crystal & space group & case & method & remark & cell volume per atom [Å³/atom] & experiment \\
\hline
monoclinic Sn$_2$Si$_4$C$_5$Ge & Pm & uniaxial strain ∥ [100]: -1% & DFT (PBE) & - & 13.8 & - \\
MgSi3 & P-6m2 & - & DFT (PBEsol) & doubtful: it relaxed to a cell whose proportions differ from the given one's by over 8% & 15.7 & - \\
monoclinic Ni$_4$GeSi$_3$ & Pm & uniaxial strain ∥ [100]: +0.5% & DFT (LDA) & - & 11.8 & - \\
orthorhombic W$_6$Ta & Fmmm & ε$_{biax}$ = +1% in the (010) plane & EAM (force field) & - & 16.3 & - \\
10H-ZnS & P63mc & +1.5% biaxial strain in the (10-10) plane & PET-OMat-S (machine-learned potential) & - & 20.6 & unstrained ZnS (10-layer polytype, P63mc): volume 19.76 Å³/atom (diffraction) \\
rock-salt VC & Fm$\bar{3}$m & at 15 GPa & DFT (LDA) & - & 8.2 & VC (Fm-3m) at ambient pressure: volume 9.14 Å³/atom (diffraction) \\
tetragonal Ni$_5$PtFe$_6$ & P4/mmm & uniaxial strain ∥ [110]: +0.8% & EAM (force field) & - & 11.5 & - \\
delta′-Ti$_2$N & - & ε$_{biax}$ = +2% in the (001) plane & DFT (PBEsol) & - & 12.7 & unstrained Ti2N (I41/amd): volume 12.58 Å³/atom (diffraction) \\
monoclinic Zn$_2$GeSiN$_4$ & Pc & - & PET-OMat-S (machine-learned potential) & - & 11.1 & - \\
tetragonal SiS$_2$ & P4$_2$/mnm & - & PET-OMAD-S (machine-learned potential) & - & 17.2 & SiS2 (I-42d): volume 21.34 Å³/atom (diffraction) \\
rock-salt PbS & - & at 1 GPa & DFT (r2SCAN) & - & 26.2 & PbS (Fm-3m) at ambient pressure: volume 25.98 Å³/atom (200 K, diffraction) \\
GeSc2Se2Te2 & I-4m2 & +0.75% uniaxial strain along [100] & PET-OMAD-S (machine-learned potential) & - & 25.7 & - \\